* wurtzite ZnTe (space group P6₃mc), (112̄0) slab, film 8.7 angstroms in thickness: GGA-PBE calculated lowest direct band-gap energy E_dir 1.986 eV; vs measured: ZnTe (P63mc): optical gap 3.13 eV (nanostructure, 1.5 nm, (11-20) face, UV-Vis absorption)
* Ni2GeSi (space group P21/m), (010) surface, 6.7 Å film: LDA average DOS within approximately ±0.2 eV of the Fermi level 0.423 states/eV per atom
* InScN₂, thin film exposing the (110) face, t_film ≈ 9 Å, surface ∥ parent {100}_cubic: HSEsol electron affinity 3.4 eV
* W₂S₃Se (space group P3m1), neutral vacant W site (Va_W) (next to 6 S), 24-site supercell, all Δμ = 0 relative to the elemental phases: PET-MAD-S 1.6+D3(BJ) (machine-learned potential) energy of formation 5.6 eV
* WSeTe (space group P3̄m1): PET-MAD-S 1.6+D3(BJ) (machine-learned potential) average volume per atom 23 A^3/atom
* SnGe₃S₄ (space group Pm), neutral antisite Sn on the Ge sublattice (Sn_Ge) (site 3 of 3), supercell size: 32 atoms: rev-vdW-DF2 mean outward relaxation of the nearest neighbours around the defect 0.106 angstrom, maximum change in position of a host atom 0.118 angstrom
* Ti₂NiMnO₆ (space group R3): HSE (remark: not the ground state) magnetic moment per atom 0.7 μB per atom
* MoSTe, freestanding sheet: r²SCAN (remark: doubtful) IP 6.0 eV
* GaIn₂P₃ (space group I4̄m2), (100) slab, film 4.0 angstroms in thickness: r²SCAN electron affinity 3.7 eV
* ZrHfCN (space group P4/mmm), neutral vacant N site (Va_N), supercell size: 32 atoms: GGA-PBE average DOS within approximately ±0.4 eV of the Fermi level 0.226 states/eV per atom
* PdNiGeSi (space group P21), Pt substituting for Ni, 1 in 8: r²SCAN average DOS within approximately ±0.4 eV of the Fermi level 0.316 states/eV per atom
* Cd6TeS3Se2 (space group Cm): r²SCAN (remark: doubtful) m_h* (harmonic average over directions) 0.380 m_0